First-principles data

vdW-DF3-opt1 gives orthorhombic ZnSrO2 (Cmcm) a volume per atom of 13.6 Å³ per atom. Measurements on ZnSrO2 (Pnma) find a volume of 13.90 Å³/atom (diffraction). PET-MAD-S 1.6+D3(BJ) (machine-learned potential) gives RbBaHgSb (F-43m) a ΔEf of -0.78 eV per atom. DFT (LDA) predicts that orthorhombic Y2S2Se (Immm) has a ΔEf of -2.15 eV per atom. DFT-r2SCAN gives Ta3TiCN3 (P4mm) a mass per unit volume of 12.73 g/cm3, a ⟨dNN⟩ of 2.150 Å, a lattice constant a of 3.096 Å, a c of 8.773 Å and a mean distance d_avg of the 6 nearest atoms from the Ta site of 2.194 Å. rVV10 predicts that Sr2SnI6 (C2/m) has a ΔEf of -1.67 eV per atom. DFT (LDA) predicts that tetragonal CdCa4Ba (P4/mmm) has a computed band gap of 0.00 eV. vdW-DF2 predicts that dolomite-type BaB2SnO6 has a volume per atom of 13.7 Å³ per atom. DFT-r2SCAN gives wolframite-type MoMgO4 (biaxial ε∥ = -1.2%, (001) plane) an E_strain of 2.536 meV atom⁻¹ and a mean biaxial stress (tension positive) of -3.173 GPa. HSE12s gives LaAg2GaS4 (I-4) a computed direct band gap of 2.947 eV, an orientationally averaged effective hole mass (harmonic average) of 1.633 m_0, a Voigt–Reuss–Hill shear modulus of 9.85 GPa, a Hill-averaged Young's modulus of 27.79 GPa, a stiffness matrix element C11 of 58.55 GPa and a stiffness matrix element C12 of 44.09 GPa. MS-PBEl gives monoclinic CdCu2GeS2Se2 (C2) an orientationally averaged effective hole mass (harmonic average) of 0.222 m_0. HSE12s gives monoclinic Al4Se3S2 (C2/m) a volume per atom of 19.4 Å³ per atom. DD-RSH-CAM predicts that rhombohedral In2MgO4 (R3m) has a computed direct band gap of 4.257 eV. r2SCAN+rVV10 predicts that trigonal Ru4S3OCl4 (P3m1) (remark: doubtful) has a volume per atom of 18.1 Å³ per atom. DFT (LDA) predicts that hexagonal Al3Pd2RuZr3 (P-62m) has an electronic DOS in a window of about ±0.2 eV centered on the Fermi energy of 0.803 states/eV per atom. DFT-HSE06 gives hexagonal Al3RhSc3Si2 (P-62m) (remark: doubtful: it includes the strain energy of another functional's geometry) a ΔEf of -0.98 eV per atom. r2SCAN+rVV10 predicts that monoclinic SnH4 (C2/c) (under an applied pressure of 8 GPa) has a lattice constant a of 7.798 Å, a unit-cell edge length b of 3.766 Å, a c of 7.789 Å, a mass per unit volume of 4.291 g/cm3, a ⟨dNN⟩ of 1.698 Å and a mean distance d_avg of the 4 nearest atoms from the Sn site of 1.698 Å. MACE-MPA-0 (machine-learned potential) gives triclinic GaInAg2SeTe3 (P1) (under an applied pressure of 4 GPa) a lowest optical-branch frequency at the BZ center (negative for an imaginary mode) of 20.85 cm⁻¹. DFT-r2SCAN gives tetragonal Pd2PtMg (P4/mmm) (biaxial ε∥ = +1%, (001) plane) an electronic DOS in a window of about ±0.2 eV centered on the Fermi energy of 0.907 states/eV per atom, an average Fermi velocity of 3.863 10⁵ m/s, an E_strain of 0.897 meV atom⁻¹ and a mean biaxial stress (tension positive) of 1.089 GPa. DFT (LDA) gives tetragonal NbSbP2O10 (P4mm) (biaxial ε∥ = -0.8%, (001) plane) a computed direct band gap of 1.667 eV. DFT-PBEsol gives rhombohedral PbCs2S2O8 (R-3m) a bulk modulus B of 30 GPa. DFT-r2SCAN predicts that orthorhombic PdKRbBr4 (Pmmm) (shear strain of +2.25% between the [001] and [100] directions) has a low-frequency dielectric constant of 5.0. PET-OMat-S+D3(BJ) (machine-learned potential) predicts that SrGaP (P3m1) has a lowest optical-branch frequency at the BZ center (negative for an imaginary mode) of 133.6 cm⁻¹. r2SCAN+rVV10 predicts that Sn3ZrSe8 (P-3m1) has a ΔEf of -0.73 eV per atom. DFT-r2SCAN predicts that GaAl2BSb4 (R3m) has an electronic DOS in a window of about ±0.2 eV centered on the Fermi energy of 0.031 states/eV per atom.